WMoSe4 in Pmmn, sheet, 1 layer by DFT-LDA => ionization potential 5.5 eV
TiC in P63/mmc, B substituting for C, 1 in 16 by optB88-vdW (remark: doubtful: it includes the strain energy of another functional's geometry) => substitution energy E_sub 1.7 eV
(0 1 0) IrCS4 surface in P2_1/c, #14, 5.7 Å thin film by WC (remark: doubtful: it includes the strain energy of another functional's geometry) => specific surface energy 0.6 J m⁻²
AgPb3 in Fm-3m by SevenNet-l3i5 (machine-learned potential) => Γ-point frequency of the computational cell's topmost phonon branch 60.62 cm-1
H3OF in Pnma, sheet, 2 layers by PBE+D3(BJ) => calculated direct band gap 7.015 eV
wurtzite ZnS in P63mc, (10-10) surface, 6.6 Å film by WC => ionization potential 5.9 eV [observed: ZnS (phase not stated): ionisation energy 7.5 eV (photothreshold)]
(11-20) In3NAs2 surface in P3m1, #156, 8.1 Å thin film by r2SCAN+D3(BJ) (remark: doubtful: it includes the strain energy of another functional's geometry) => specific surface energy 0.5 J m⁻²
InS, 2D slab by DFT (PBE) => calculated bandgap 2.0 eV
SiO2 in Pna2_1, #33 by HSE06@PBE => calculated direct band gap 7.444 eV [observed: SiO2 (P42/mnm): optical gap 8.75 eV (single crystal, 290 K, optical absorption threshold)]
hexagonal diamond Sn in P63/mmc by DFT-LDA => electronic density of states near the Fermi level (within about 0.4 eV) 0.086 states/eV per atom
InScY2F12 in I-42m, #121 by r2SCAN meta-GGA (remark: doubtful) => orientationally averaged effective hole mass (harmonic average) 3.832 m_0
LaRbS2 in R-3m, #166, neutral missing Rb atom (V(Rb)), relative to the pure elements, supercell of 28 atoms by DFT (PBEsol) => E_form 3.7 eV